- Sr₅CaSnGeO₂ in Amm2, orthorhombic: PBEsol (remark: doubtful) Hill-averaged shear modulus G_H 38.90 GPa, polycrystalline Young's modulus (Hill) 92.90 GPa, Poisson's ratio from the Hill-averaged bulk and shear moduli 0.194, longitudinal acoustic velocity (polycrystalline average) 4.685 km s⁻¹, S-wave velocity of the polycrystalline material 2.886 km s⁻¹, elastic Debye temperature θ_D 324.5 K
- NbFeSb in F-43m, (110) surface, 16.8 Å film: r²SCAN (remark: doubtful) electron work function 4.11 eV
- PtNiSi₂, (110)-oriented film, around 9 angstroms thick, outermost nickel swapped out for ruthenium: PBE electron work function 4.88 eV
- PdAs2 in I4/mmm: PBE+D3(BJ) lattice constant a 2.989 angstrom, c-axis length 11.41 angstrom
- niobium diarsenide in I4/mmm, tetragonal: PBE density of states within about 0.4 eV of the Fermi energy 0.496 states/eV per atom
- NiTeSe(112̄0) slab in P3m1, trigonal, film 7.5 angstroms in thickness: r²SCAN electron work function 4.82 eV
- SrHfSb₂Te₂ in Pmm2, orthorhombic, neutral interstitial hafnium, -0.75% biaxial strain in the (100) plane of the ordered structure, 24-atom supercell: PBEsol (remark: doubtful) total spin magnetic moment of the cell 0.432 μ_B, largest single-site spin moment (m_max) 0.053 μ_B
- BiScSTe₂ in R3m, rhombohedral, neutral vacant bismuth site (site 1 of 2), 30-atom supercell: LDA density of states within about 0.4 eV of the Fermi energy 0.264 states/eV per atom
- LaIn in I4/mmm, tetragonal: PBEsol density 7.280 g/cm3, average nearest-neighbor distance 3.270 angstrom, lattice constant a 7.186 angstrom, c-axis length 8.966 angstrom, average distance d_avg from La to the 12 nearest atoms 3.476 angstrom
- NbWB₂(010) slab in Amm2, orthorhombic, film 6.4 angstroms in thickness: LDA electron work function 4.71 eV
- SrCu₂Ga(112̄0) slab in R3̄m, rhombohedral, film 8.4 angstroms in thickness: r²SCAN electron work function 3.62 eV
- TiV₂TaSi₄ in Pmm2, orthorhombic: r²SCAN density of states within about 0.4 eV of the Fermi energy 0.547 states/eV per atom
- C11b NbSi2 in I4/mmm, neutral Si-on-Nb antisite, 27-atom cell: PW91 density of states within about 0.4 eV of the Fermi energy 0.359 states/eV per atom
- spinel magnesium orthogermanate: LDA computed largest gap near E_F 3.300 eV, computed ε(lowest unoccupied) − ε(highest occupied) 3.300 eV [expt.: Mg2GeO4 (spinel, Fd-3m): optical gap 5.1 eV (film, spectroscopic ellipsometry)]
- CdHgSeTe in P3m1: PET-OMat-S (machine-learned potential) C44 11.44 GPa, Poisson's ratio from the Hill-averaged bulk and shear moduli 0.344, longitudinal acoustic velocity (polycrystalline average) 2.916 km s⁻¹, S-wave velocity of the polycrystalline material 1.421 km s⁻¹, elastic Debye temperature θ_D 147.4 K
- Pb₂SSe in Pmn2₁, orthorhombic: PBEsol (remark: without LO-TO splitting) highest optical phonon frequency at Γ 179 1/cm
- Cd₂AsBr in P3m1, trigonal: PBEsol lattice constant a 4.440 angstrom, c-axis length 7.138 angstrom
- niobium metal, (110)-oriented film, around 9 angstroms thick, outermost niobium swapped out for silver: PBE average nearest-neighbor distance 2.803 angstrom, thickness between the outermost atoms 6.940 angstrom, shortest interatomic distance between a substituted site and the remainder of the film 2.891 angstrom
- RbKS₃ in Cmc2₁, orthorhombic: GW (G₀W₀@PBE) computed energy band gap 3.05 eV
- HfReSi(101̄0) slab in P6̄2m, hexagonal, film 12.0 angstroms in thickness: r²SCAN surface energy per unit area 3.01 J/m²
- zinc-blende gallium(III) phosphide: SevenNet-0 (machine-learned potential) average volume per atom 20.9 Å3/atom [expt.: volume 20.24 Å³/atom (diffraction)]
- NaAlSSe(112̄0) slab in R3m, rhombohedral, film 5.4 angstroms in thickness: PBE ionization energy 4.55 eV
- monoclinic hafnium dioxide, lanthanum substituting for hafnium, site fraction 1/8: PBEsol total spin magnetic moment of the cell 0.999 μ_B, largest single-site spin moment (m_max) 0.095 μ_B
- LaTeCl in Pnma, orthorhombic, neutral vacant tellurium site, vs. pure elements, 24 atoms/cell: SevenNet-l3i5 (machine-learned potential) E_form 2.36 eV